Computed values

crystal; symmetry; case; experiment; method; remark; atomic volume [Å³/atom]
orthorhombic RbNaH2I4; I222, no. 23; -; -; HISS; -; 36.4
hexagonal Zr3CoNi2Ga3; P-62m, no. 189; -; -; PET-OMat-S (machine-learned potential); -; 15.7
NaCl-type tungsten mononitride; -; -; WN (P-6m2): volume = 10.23 Å³/atom (diffraction); DFT (r2SCAN); -; 10.2
tetragonal Cr7Ir; I4/mmm, no. 139; -; -; DFT (PBEsol); doubtful; 11.6
monoclinic BaNi2Si2; C2/m, no. 12; -; BaNi2Si2 (Cmcm): volume = 19.70 Å³/atom (diffraction); DFT (r2SCAN); -; 19.7
cubic Ge3As4; Fd-3m, no. 227; -; -; DFT (r2SCAN); -; 22.2
tetragonal MgHf3ZrZn; I4/mmm, no. 139; -; -; vdW-DF2; -; 22.3
hexagonal TaIrGe; P-62m, no. 189; -; -; DFT (LDA); -; 15.2
trigonal In4P2AsSb; P3m1, no. 156; under 4 GPa pressure; -; CHGNet 0.3.0 (machine-learned potential); doubtful: it relaxed to a cell whose proportions differ from the given one's by over 8%; 26.8
monoclinic Ba4PtP; P2/m, no. 10; (010) biaxial strain, ε = +1%; -; MACE-MPA-0 (machine-learned potential); -; 49.7
monoclinic CaMg3H4N4; P2, no. 3; -; -; DFT (r2SCAN); -; 10.5
TiTaCSi; Pmm2; -; -; PET-MAD-S 1.6 (machine-learned potential); -; 13.8